DFT results

compound; symmetry; case; functional; V/N [Å^3/atom]; expt.
SnGeBi2Te5; P1; P1 order with 56% unlike pairs; DFT-PBE; 35; -
hexagonal GaKO2; P6_3/mmc, #194; -; SevenNet-0 (machine-learned potential); 15; GaKO2 (Pbca): volume = 15.07 Å³/atom (diffraction)
rhombohedral NbZr3O8; R-3m, #166; under 7.5 GPa; DFT-PBEsol; 10; -
V6OsGe; Pm-3; +3% uniaxial strain along [110]; MACE-MPA-0 (machine-learned potential); 14; -
monoclinic Al4As3Sb; Cm, #8; under biaxial strain of +1.5% in the (010) plane; DFT (LDA); 24; -
trigonal Sc2AlN3; P-3m1, #164; -; PET-OMat-S (machine-learned potential); 11; -
monoclinic B2NAs; Cm, #8; -; DFT-PBE; 11; -
tetragonal CdZnO2; P-4m2, #115; under biaxial strain of -0.5% in the (100) plane; DFT-PBE; 14; -
zinc blende gallium nitride; -; -; DFT-PBE; 12; GaN (P63mc): volume = 11.52 Å³/atom (diffraction)
monoclinic WMoO4; Cm, #8; under 1.5 GPa; DFT (LDA); 11; -
trigonal Y2SbTe2S; P-3m1, #164; -; DFT (LDA); 26; -
Pt5Al3; Pbam; -2.4% biaxial strain in the (001) plane; DFT-PBEsol; 14; -
hexagonal Cu2ScAlO4; P-6m2, #187; under biaxial strain of +3% in the (11-20) plane; rigid-ion Morse (force field); 12; -
Ta2O5; Cmmm; -3.6% biaxial strain in the (001) plane; PET-MAD-S 1.6 (machine-learned potential); 13; unstrained Ta2O5 (Pmmm): volume = 12.73 Å³/atom (diffraction)
monoclinic SnGe3Si2N8; Pm, #6; under biaxial strain of +1.5% in the (001) plane; PBE+D3(BJ); 13; -
trigonal Ga2InN3; P-3m1, #164; -; DFT-PBE; 11; -
monoclinic SnReS4; P2/m, #10; -; r2SCAN+rVV10; 20; -
hexagonal CoCuIn2; P-6m2, #187; -; DFT-PBEsol; 16; -
monoclinic TiSnS2Se2; P2/m, #10; under biaxial strain of -3% in the (100) plane; optB88-vdW; 23; -
RbInS2; I4/mcm; -; DFT-r2SCAN; 28; RbInS2 (C2/c): volume = 29.33 Å³/atom (diffraction)
gray antimony (Sb); -; under 2 GPa; MACE-MPA-0 (machine-learned potential); 31; Sb (R-3m) at ambient pressure: volume = 30.21 Å³/atom (299 K, diffraction)
hexagonal Ba2CuS3; P-6, #174; -; DFT-PBE; 36; -
B1 lanthanum phosphide; -; -; r2SCAN+rVV10; 28; volume = 27.18 Å³/atom (diffraction)
Ag3Cu3Sn2; Pm; -; DFT-PBE; 17; -